{"compound": "RuIn3", "space_group": "P4_2/mnm", "method": "HSE06+D3", "calculated energy band gap [eV]": 0.44}
{"compound": "manganese metasilicate clinopyroxene", "method": "LAK", "remark": "in its own antiferromagnetic order", "magnetization M [Bohr magnetons per atom]": 0.00}
{"compound": "rhombohedral vanadium sesquioxide", "method": "AM05", "calculated energy band gap [eV]": 0.00, "measured": "V2O3 (C2/c): band gap 0.6 eV (at an unstated temperature)"}
{"compound": "hexagonal Sc3In", "method": "vdW-DF3-opt2", "lattice parameter a [angstrom]": 6.346, "c-axis lattice parameter [angstrom]": 5.165, "measured": "a = 6.421, c = 5.183 Å (D0_19)"}
{"compound": "lithium perchlorate (LiClO4)", "space_group": "Pnma", "method": "r2SCAN0", "lattice parameter a [angstrom]": 8.595, "b [angstrom]": 6.734, "c-axis lattice parameter [angstrom]": 4.800, "measured": "a = 8.645, b = 6.851, c = 4.825 Å (173 K, diffraction, on the paper's own axes)"}
{"compound": "YFe3", "space_group": "R-3m", "method": "DFT-PBEsol", "spin moment of iron [μ_B]": 1.95, "measured": "ordered moment 1.77 μB (polycrystal, for Fe, 2 K, mean over Fe sites)"}
{"compound": "livingstonite HgSb4S8", "method": "DFT-PBEsol", "formation energy [eV/atom]": -0.26}
{"compound": "A15 trimolybdenum silicide", "method": "revTPSS", "formation energy [eV/atom]": -0.39, "measured": "formation enthalpy -125.2 kJ/mol, or -0.3244 eV/atom (298 K, combustion calorimetry)"}
{"compound": "Sr2SnSe5", "space_group": "P2_12_12", "method": "r2SCAN+rVV10", "formation energy [eV/atom]": -1.39}
{"compound": "berthierite (FeSb2S4)", "space_group": "Pnma", "method": "r2SCANh", "calculated energy band gap [eV]": 1.71}
{"compound": "EuMg2Sb2", "space_group": "P-3m1", "method": "r2SCAN0", "calculated energy band gap [eV]": 2.02}
{"compound": "cobalt carbonate (CoCO3)", "space_group": "R-3c", "method": "PBE0", "isotropic modulus of rigidity [GPa]": 60.6, "orientation-averaged Young's modulus [GPa]": 157, "orientation-averaged Poisson's ratio": 0.296, "C11 [GPa]": 260, "C12 [GPa]": 108, "C13 [GPa]": 78.0}